With RS-DDH, we obtain for LuAuOS (#67) a calculated direct band gap of 0.976 eV.
Experimentally, PbTe (rocksalt, Fm-3m) has a smallest direct gap of 0.32 eV (300 K). Calculations on lead telluride (#194) with HSE06 yield a calculated direct band gap of 0.498 eV.
Measurements on unstrained ZnO (wurtzite, P63mc) find a band gap of 3.2 eV. With HSE06, we obtain for B1 zinc oxide (under uniaxial strain of +1.5% in the [001] direction, other dimensions fixed) a calculated direct band gap of 3.547 eV.
When unstrained Ba2ScTaO6 (Fm-3m) is measured, the band gap is 4.66 eV (powder, diffuse reflectance). Calculations on Ba<sub>2</sub>ScTaO<sub>6</sub> (#139) (in the Ba<sub>2</sub>YTaO<sub>6</sub> lattice) with evGW0@r2SCAN yield a calculated direct band gap of 5.010 eV.
Calculations on Ga2Al3As5 (Cm) (at 1 GPa) with HISS+SOC yield a calculated direct band gap of 2.652 eV.
With HSE06, we obtain for pseudowollastonite-type strontium metasilicate (biaxial ε<sub>∥</sub> = -1.6%, (100) plane) a calculated direct band gap of 6.545 eV, a strain-induced change in total energy of 3.878 meV/atom and an average in-plane normal stress (+ tensile, − compressive) of -2.647 GPa.
When Ba3GeO (Pnma) is measured, the optical gap is 0.58 eV (at an unstated temperature, by diffuse reflectance, on a polycrystal). Calculations on Ba<sub>3</sub>GeO (#74) with HSE06 yield a calculated direct band gap of 0.313 eV and a hole effective mass m<sub>h</sub>* harmonically averaged over directions of 0.171 m_0.
With HSE06, we obtain for CdHgSTe (#8) (under +3.6% shear between [010] and [001]) a calculated direct band gap of 0.633 eV, a strain-induced change in total energy of 2.203 meV/atom and a τ<sub>shear</sub> of 0.650 GPa.
Calculations on ordered AlAs<sub>0.2</sub>Sb<sub>0.8</sub> (#160) (under an applied pressure of 1.5 GPa) with HSE06 yield a calculated direct band gap of 1.169 eV.
Calculations on barium orthostannate (#55) with HSE06 yield a calculated direct band gap of 3.985 eV.
Calculations on antimony pentasulfide (#15) with r²SCAN yield a calculated direct band gap of 0.503 eV.
In experiments on ZnS (P63mc), the band gap is 3.91 eV (2H, 2 K, gap at Gamma). Calculations on wurtzite zinc sulfide (#186) with SCAN0 yield a calculated direct band gap of 4.433 eV.
With r2SCANh, we obtain for Si<sub>3</sub>GeSn<sub>2</sub> (#119) a calculated direct band gap of 0.952 eV.
Calculations on ordered Sn<sub>0.25</sub>Si<sub>0.75</sub> (#156) (biaxial ε<sub>∥</sub> = +0.75%, (0001) plane) with TASK yield a calculated direct band gap of 0.694 eV.
With DD-RSH-CAM, we obtain for ordered AlP<sub>0.8</sub>As<sub>0.2</sub> (#119) (under an applied pressure of 4 GPa) a calculated direct band gap of 2.470 eV.
Calculations on PbSiO<sub>4</sub> (#113) with DD-PBE0 yield a calculated direct band gap of 1.820 eV.